r²SCAN predicts that MnSiF6 (R-3) has an atomic volume of 12 Å³ per atom.

r²SCAN gives Mg2Rh3Sn (Cmmm) an atomic volume of 15 Å³ per atom.

r²SCAN predicts that La<sub>3</sub>Cr<sub>2</sub>N<sub>6</sub> (I4/mmm) has an atomic volume of 13 Å³ per atom.

r²SCAN predicts that Sc2Ti2N3 (C2/m) has an atomic volume of 12 Å³ per atom.

r²SCAN gives ordered Mg<sub>0.5</sub>Cd<sub>0.5</sub>O (I-42d) an atomic volume of 14 Å³ per atom.

HSE06 gives SmCuS<sub>2</sub> (P3m1) an atomic volume of 22 Å³ per atom. Measurements on SmCuS2 (P21/c) find a volume of 19.28 Å³/atom (diffraction).

HSE06 gives AgMgGaSe<sub>3</sub> (C222<sub>1</sub>) an atomic volume of 26 Å³ per atom.

r²SCAN gives GdNiGa<sub>4</sub> (Cmcm) an atomic volume of 17 Å³ per atom.